- tetragonal IrRhSn₄ [P4/mmm]: PET-OMat-S (machine-learned potential) elastic constant C44 21.12 GPa, Voigt-Reuss-Hill Poisson ratio ν_VRH 0.398, polycrystalline P-wave velocity 3.715 km s⁻¹, polycrystalline transverse sound velocity 1.529 km s⁻¹, Debye temperature (elastic) 183.6 K
- LaCoSn [P4/nmm]: PBEsol elastic constant C44 8.03 GPa, Voigt-Reuss-Hill Poisson ratio ν_VRH 0.350
- hexagonal Ti₂Sn [P6₃/mmc]: PBEsol elastic constant C44 54.30 GPa, Voigt-Reuss-Hill Poisson ratio ν_VRH 0.280, polycrystalline P-wave velocity 5.620 km s⁻¹, polycrystalline transverse sound velocity 3.108 km s⁻¹, Debye temperature (elastic) 395.7 K
- tetragonal ScPd₆Te [P4/mmm]: PET-OMat-S (machine-learned potential) elastic constant C44 47.56 GPa, Voigt-Reuss-Hill Poisson ratio ν_VRH 0.358, polycrystalline P-wave velocity 4.320 km s⁻¹, polycrystalline transverse sound velocity 2.029 km s⁻¹, Debye temperature (elastic) 266.8 K
- tetragonal K₂GeBr₆ [I4/m], on the lattice of K2GeCl6: SevenNet-l3i5 (machine-learned potential) elastic constant C44 7.66 GPa, Voigt-Reuss-Hill Poisson ratio ν_VRH 0.405
- rhombohedral KHfS₂ [R3̄m]: PET-OMAD-S (machine-learned potential) elastic constant C44 42.48 GPa, Voigt-Reuss-Hill Poisson ratio ν_VRH 0.256, polycrystalline P-wave velocity 4.525 km s⁻¹, polycrystalline transverse sound velocity 2.592 km s⁻¹, Debye temperature (elastic) 309.8 K
- Si5GeSn4 [R3m]: PET-MAD-S 1.6 (machine-learned potential) elastic constant C44 30.14 GPa, Voigt-Reuss-Hill Poisson ratio ν_VRH 0.266, Vickers hardness predicted by an empirical model 5.075 GPa, polycrystalline P-wave velocity 4.907 km s⁻¹, polycrystalline transverse sound velocity 2.771 km s⁻¹, Debye temperature (elastic) 309.4 K
- tetragonal W₄Ag [I4/m]: SevenNet-l3i5 (machine-learned potential) elastic constant C44 112.8 GPa, Voigt-Reuss-Hill Poisson ratio ν_VRH 0.369, polycrystalline P-wave velocity 4.519 km s⁻¹, polycrystalline transverse sound velocity 2.056 km s⁻¹, Debye temperature (elastic) 271.1 K
- CrRu3 [Pm-3m]: PBEsol elastic constant C44 239.9 GPa, Voigt-Reuss-Hill Poisson ratio ν_VRH 0.266, polycrystalline P-wave velocity 7.040 km s⁻¹, polycrystalline transverse sound velocity 3.977 km s⁻¹, Debye temperature (elastic) 561.1 K
- CsCl-type RuAl: PBEsol elastic constant C44 137.0 GPa, Voigt-Reuss-Hill Poisson ratio ν_VRH 0.276, polycrystalline P-wave velocity 6.830 km s⁻¹, polycrystalline transverse sound velocity 3.801 km s⁻¹, Debye temperature (elastic) 533.5 K [expt.: Poisson's ratio = 0.28 (polycrystal, experimental column of Table 8)]
- CrNb3C2N2 [P3m1]: MACE-MPA-0 (machine-learned potential) elastic constant C44 71.96 GPa, Voigt-Reuss-Hill Poisson ratio ν_VRH 0.341, polycrystalline P-wave velocity 7.604 km s⁻¹, polycrystalline transverse sound velocity 3.737 km s⁻¹, Debye temperature (elastic) 568.0 K
- tetragonal WPt₄Ni₃ [I4/mmm]: PET-OMat-S (machine-learned potential) elastic constant C44 110.3 GPa, Voigt-Reuss-Hill Poisson ratio ν_VRH 0.328, polycrystalline P-wave velocity 4.524 km s⁻¹, polycrystalline transverse sound velocity 2.289 km s⁻¹, Debye temperature (elastic) 317.7 K